We ran AM05 on PNO [#9] and found that its average volume per atom is 12 A^3/atom.
We ran PET-OMAD-S (machine-learned potential) on Y2Ga4ScAlN8 [Amm2] (-2% uniaxial strain along [001]) and found that its average volume per atom is 13 A^3/atom.
We ran DFT (PBEsol) on FrCrF<sub>6</sub> [#166] (ferromagnetic (10-11) planes stacked antiferromagnetically) and found that its average volume per atom is 18 A^3/atom.
We ran PET-OMat-S (machine-learned potential) on Nb<sub>3</sub>WS<sub>6</sub> [#146] and found that its average volume per atom is 18 A^3/atom.
When W<sub>3</sub>TiC<sub>2</sub>Ge<sub>2</sub> [#156] is calculated with r2SCAN meta-GGA, the average volume per atom is 13 A^3/atom.
We ran r2SCAN meta-GGA on MgTiCdGa [Pmmm] and found that its average volume per atom is 18 A^3/atom.
When TlCu3Se2 [C2/m] (+3% biaxial strain in the (001) plane) is calculated with r2SCAN meta-GGA, the average volume per atom is 20 A^3/atom.
We ran HISS+SOC on NbW<sub>7</sub> [#123] (at 8 gigapascals) and found that its average volume per atom is 16 A^3/atom.
We ran r2SCAN+SOC on ZrTaTi<sub>6</sub> [#38] and found that its average volume per atom is 18 A^3/atom.
When scheelite-type CaMoO4 [I41/a] is calculated with DFT (PBEsol), the average volume per atom is 13 A^3/atom. In the lab, CaMoO4 (I41/a) shows a volume of 12.98 Å³/atom (diffraction).
When Ge3Sn8C [P3m1] (+3% biaxial strain in the (0001) plane) is calculated with GFN1-xTB (tight binding) (remark: doubtful: it relaxed to a cell whose proportions differ from the given one's by over 8%), the average volume per atom is 28 A^3/atom.
When ordered SrRhGe<sub>0.5</sub>Si<sub>0.5</sub> [#99] is calculated with DFT-LDA (remark: doubtful: it relaxed to a cell whose proportions differ from the given one's by over 8%), the average volume per atom is 23 A^3/atom.
We ran DFT (PBEsol) on MgPt5Pd2 [I4/mmm] and found that its average volume per atom is 15 A^3/atom.
When PtLi<sub>8</sub> [#139] is calculated with PET-OMAD-S (machine-learned potential), the average volume per atom is 17 A^3/atom.
When FePd2Ni5 [I4/mmm] (at 6 GPa) is calculated with r2SCAN+rVV10, the average volume per atom is 11 A^3/atom.
When PbSiO3 [Pmmn] is calculated with r2SCAN+rVV10, the average volume per atom is 14 A^3/atom. As measured, PbSiO3 (P2/c) has a volume of 14.93 Å³/atom (diffraction).